DFT results

FeSbO4 [Cmmm] / r²SCAN+U / atomic volume 11.1 Å^3/atom
Rb2MgSb4O12 [C2/m] / r²SCAN+rVV10 / atomic volume 16.6 Å^3/atom
LaPt4Pb12 [Im-3] / DFT (LDA) / atomic volume 26.5 Å^3/atom
CsMnI3 [P63/mmc] / DFT-PBE / atomic volume 42.3 Å^3/atom; vs lab value: volume = 40.42 Å³/atom (diffraction)
MgNi8 [I4/mmm] / DFT (r2SCAN) / atomic volume 11.0 Å^3/atom
SrAgO2 [P4/mmm] / r²SCANh / atomic volume 14.7 Å^3/atom
K2ZnTe2 [P-4m2] / DFT (r2SCAN) / atomic volume 33.3 Å^3/atom
MgHfCo4 [F-43m], no spin / DFT-PBE / atomic volume 13.0 Å^3/atom
RbCo(CN)2 [Amm2] / DFT (r2SCAN) / atomic volume 16.7 Å^3/atom
SmPb2Sn [P4/mmm] / DFT (LDA) / atomic volume 26.4 Å^3/atom
GaTeCl7 [P3] / rev-vdW-DF2 / atomic volume 32.8 Å^3/atom
KBS2O8 [P1] / DFT (r2SCAN) / atomic volume 13.1 Å^3/atom
RbAgF4 [I4/mcm] / DFT (r2SCAN) / atomic volume 18.2 Å^3/atom
KBiF4 [P21] / PBE0 / atomic volume 16.8 Å^3/atom
diamond (C) / DFT (r2SCAN) / atomic volume 5.6 Å^3/atom; vs lab value: volume = 5.67 Å³/atom (diffraction)
Ba3TeF4 [P4/mmm] / r²SCANh / atomic volume 24.2 Å^3/atom